Calculated properties

[DD-RSH-CAM] In3PAs2 in P21, no. 4, neutral As vacancy (VAs) (site 2 of 2), 24-atom cell: theoretical widest gap in the density of states around EF = 0.374 eV, theoretical energy gap between occupied and unoccupied states = 0.000 eV [measured: undoped In3PAs2 (alloy, F-43m): band gap 0.7 eV (0 K, transmission edge and photoluminescence)]
[DFT-PBEsol] D022 Ni3W(100), 5.3 Å film: E_surf = 3.14 J m⁻²
[DFT-r2SCAN] SiGeO4 in Cmmm, no. 65, neutral Ge vacancy (VGe), 24-atom cell: average outward movement of the atoms coordinating the defect site = 0.077 Å, maximum atomic displacement in the host lattice = 0.114 Å
[DFT-PBEsol] Cd3SbBr3 in Pm-3m: reflectivity R(λ = 589 nm) = 29.60 %, RI at 589 nm = 2.876, optical constant k at λ = 589 nm = 1.148, RI at 193 nm = 1.430, optical constant k at λ = 193 nm = 1.199
[DFT-HSE06] La5As4Sb in Immm, Ge substituting for As (site 1 of 2), 1 in 12 (remark: doubtful: it includes the strain energy of another functional's geometry): ΔE_sub = 2.53 eV
[PET-OMat-S+D3(BJ) (machine-learned potential)] strontium iodide(010) in Pbca, no. 61, 15.2 Å film: E_surf = 0.29 J m⁻²
[SevenNet-l3i5 (machine-learned potential)] Mo4Ta5Hf(110) in P4/mmm, no. 123, 6.8 Å film: E_surf = 2.11 J m⁻²
[DFT-r2SCAN] MnCaC2O6 in R-3, no. 148, substitutional La on the Ca site (LaCa), 1 in 4: ΔE_sub = 1.66 eV
[PBEsol+D3] AlGaPAs(11-20) in P3m1, no. 156, 5.9 Å film: electron affinity (EA) = 4.63 eV
[DFT-PBEsol] Y3PtZn3Si2 in P-62m: ΔHf = -0.80 eV atom⁻¹
[HSE06+D3(BJ)] InAl2Cu3Se6 in C2, no. 5: theoretical electronic band gap = 1.48 eV
[DFT-PBEsol] Cu2MgCa2 in P-3m1, no. 164: density of states N(E) averaged over approximately EF ± 0.4 eV = 0.680 states/eV per atom
[DFT-r2SCAN] BaPdBiSb in P21/m, neutral Pd vacancy, 32-atom cell: density of states N(E) averaged over approximately EF ± 0.4 eV = 0.398 states/eV per atom
[HISS] Sn2Zn2Eu(100) in P4/nmm, no. 129, 4.5 Å film: max. atomic spin moment ms = 7.004 μ_B
[SOGGA] RuNb2 in I4/mmm, no. 139, neutral interstitial N atom (N_i), 27-atom cell, Ru-rich (remark: doubtful: it includes the strain energy of another functional's geometry): formation enthalpy = -1.91 eV
[optB88-vdW] half-Heusler SnPtMn in F-43m, no. 216: net spin moment = 1.21 μB/atom [measured: saturation moment per atom 1.14 μB (C1b)]
[DFT-HSE06] Fe2Sc3Mg(101) in P4/mmm, no. 123, 11.9 Å film: theoretical electronic band gap = 0.00 eV
[PET-OMAD-S (machine-learned potential)] Ta2VC2 in R-3m: ΔHf = -0.60 eV atom⁻¹
[DFT (LDA)] MoW, (100)-cut slab, about 8 Å thick: work function φ = 4.34 eV
[DFT-r2SCAN] La3CaSe4 in Cmmm, no. 65, substitutional S on the Se site (SSe) (next to 2 Ca and 4 La), 1 in 16: a = 8.604 Å, lattice constant b = 12.10 Å, lattice constant c = 4.264 Å, average distance from the dopant site to its 6 nearest neighbors = 2.947 Å, change in cell volume per atom = -0.612 %
[DFT-PBEsol] Sn2In3Ni5 in Cmcm, no. 63: θD from the mean sound velocity = 342.4 K
[r2SCAN+SOC] Ir3B2(010) in Fdd2, no. 43, 6.0 Å film: theoretical electronic band gap = 0.00 eV
[DFT-HSE06] Co3PdNi2 in P-6m2, (11-20) surface, 6.3 Å film: density of states N(E) averaged over approximately EF ± 0.2 eV = 0.183 states/eV per atom, spin polarisation in the vicinity of the Fermi level = 39.51 %, max. atomic spin moment ms = 2.242 μ_B
[DD-r2SCANH] TiCaGeO5 in C2/c, no. 15: theoretical widest gap in the density of states around EF = 5.377 eV, theoretical energy gap between occupied and unoccupied states = 5.377 eV